Calculated properties

r2SCAN+rVV10 gives Sb2F7(110) surface (P2_1/m, #11) a surface energy per unit area of 0.28 J/m2.
r²SCAN gives Y6WO12 (R-3, #148) a magnetization M of 0.00 μB/atom.
r²SCAN gives Bi7CuV8O32 (P1, #1) (remark: the magnetic order is undecided) a maximum local magnetic moment of 0.92 μ_B, a saturation magnetisation μ_0M_s of 0.04 T and an energy by which FM order is favored over the best competing order of 0.0 meV per magnetic atom.
HSE06 predicts that SiAsN3 (P21) has a calculated E_gap of 4.82 eV.
HSE06 gives Y16Zr15GeO56 (R-3m, #166) a calculated E_gap of 4.40 eV.
r²SCAN predicts that Mn2FeAl3 (C2/m, #12) has a maximum local magnetic moment of 3.19 μ_B, a saturation magnetisation μ_0M_s of 0.00 T, a modulus of the electron spin polarization P(EF) of 0.00 % and an energy by which FM order is favored over the best competing order of -32 meV per magnetic atom.
the RPA on formation and cohesion (on r2SCAN's orbitals) predicts that CsCl-type YAg has an E_f (RPA) of -0.32 eV per atom and a cohesive energy E_coh from ACFDT-RPA of 3.83 eV per atom. Experiment gives it a formation enthalpy of -53.6 kJ/mol, or -0.278 eV/atom.
HSE06 predicts that Ag16Cd7TcSi8O32 (P1, #1) has a calculated lowest direct bandgap of 0.93 eV.